Simulation summary

compound  symmetry  experiment  method  remark  result
Sr2PbSnO6  No. 14  -  GGA-PBEsol  -  electron effective mass m* 0.55 m_e
LaYCu2O4  No. 164  -  GGA-PBEsol  -  B0 118 GPa
Li2NiO2  P-3m1  -  rigid-ion Morse (force field)  without LO-TO splitting  highest phonon wavenumber at q = 0 (without LO–TO splitting) 684 1/cm
lithium niobate-type MgTiO3  -  MgTiO3 (R-3): highest zone-centre phonon 714 cm⁻¹ (powder, 293 K, Raman spectroscopy)  HSE  without LO-TO splitting  highest phonon wavenumber at q = 0 (without LO–TO splitting) 815 1/cm
Cu2Ga2SeS3  C2  -  GGA-PBEsol  doubtful  static dielectric constant 11.9
YRuGa  P-6m2  -  r2SCAN+SOC  -  computed Eg 0.00 eV
Mg2Au2Al  No. 12  -  EAM (force field)  doubtful: it relaxed to a cell whose proportions differ from the given one's by over 8%  frequency of the highest optical mode at Γ in the computed cell 272.7 1/cm
KNbO3  No. 148  -  optB88-vdW  -  computed minimum vertical band gap 3.868 eV